DFT-PBE run on Cd6SeS2Te3 (P31m) finished: crystallographic density D_x = 5.304 g/cm³, mean nearest-neighbor separation = 2.657 Å, a = 7.712 Å, c lattice constant = 7.296 Å, mean distance between the cadmium site and the 4 closest atoms = 2.734 Å
DFT-PBE run on Cu-In compound CuIn (Pm-3m) finished: crystallographic density D_x = 8.319 g/cm³, mean nearest-neighbor separation = 2.849 Å, a = 3.290 Å, minimum nearest-neighbour distance for Cu = 2.849 Å
DFT-PBEsol run on NbSiC2 (P3m1), P3m1 order with 12% unlike pairs finished: crystallographic density D_x = 4.986 g/cm³, mean nearest-neighbor separation = 1.963 Å, a = 3.204 Å, c lattice constant = 21.73 Å
DFT-PBE run on W2NbGeSi5 (Cm) finished: crystallographic density D_x = 8.674 g/cm³, mean nearest-neighbor separation = 2.646 Å, a = 8.688 Å, unit-cell parameter b = 3.263 Å, c lattice constant = 9.821 Å, β (conventional cell) = 112.1 degrees
DFT-PBEsol run on In2NP (Cm) finished: crystallographic density D_x = 5.708 g/cm³, mean nearest-neighbor separation = 2.274 Å, a = 14.07 Å, unit-cell parameter b = 3.848 Å, c lattice constant = 6.643 Å, β (conventional cell) = 117.3 degrees
DFT (LDA) run on NaGaF4 (R-3m) finished: crystallographic density D_x = 4.410 g/cm³, mean nearest-neighbor separation = 2.020 Å, a = 3.579 Å, c lattice constant = 17.17 Å, mean distance between the gallium site and the 8 closest atoms = 2.052 Å
DFT (r2SCAN) run on ZrNb3C2N2 (P-3m1), P-3m1 order with 12% unlike pairs finished: crystallographic density D_x = 7.761 g/cm³, mean nearest-neighbor separation = 2.231 Å, a = 3.084 Å, c lattice constant = 21.92 Å
DFT-PBEsol run on Li-Pb compound Li3Pb (Fm-3m) finished: crystallographic density D_x = 5.234 g/cm³, mean nearest-neighbor separation = 2.864 Å, a = 6.614 Å, mean distance between the lead site and the 8 closest atoms = 2.864 Å; vs expt.: density 5.06 g/cm³ (β-Li3Bi type, X-ray density, X-ray diffraction), a = 6.687 Å (295 K, X-ray diffraction)
DFT-PBE run on MgSiN2 (R3m) finished: crystallographic density D_x = 3.012 g/cm³, mean nearest-neighbor separation = 1.794 Å, a = 3.098 Å, c lattice constant = 16.00 Å, mean distance between the magnesium site and the 4 closest atoms = 2.021 Å; vs expt.: MgSiN2 (Pna21): density 3.12 g/cm³ (X-ray density, X-ray powder diffraction)
DFT (r2SCAN) run on GaCdInO4 (gallium cadmium indium oxide) (R3m) finished: crystallographic density D_x = 6.728 g/cm³, mean nearest-neighbor separation = 2.036 Å, a = 3.375 Å, c lattice constant = 27.09 Å, mean distance between the gallium site and the 5 closest atoms = 1.946 Å
DFT (r2SCAN) run on cubic aluminum arsenide, -1% biaxial strain in the (001) plane finished: crystallographic density D_x = 3.741 g/cm³, mean nearest-neighbor separation = 2.449 Å, minimum first-shell distance around Al = 2.449 Å, longest Al bond length in the first coordination shell = 2.449 Å, ε_⊥ (normal to the (001) plane) = 0.941 %; vs expt.: unstrained AlAs (zincblende, F-43m): density 3.76 g/cm³
DFT-PBEsol run on TlYGe2N4 (I-4) finished: crystallographic density D_x = 7.217 g/cm³, mean nearest-neighbor separation = 2.018 Å, a = 5.340 Å, c lattice constant = 7.983 Å, mean distance between the yttrium site and the 4 closest atoms = 2.366 Å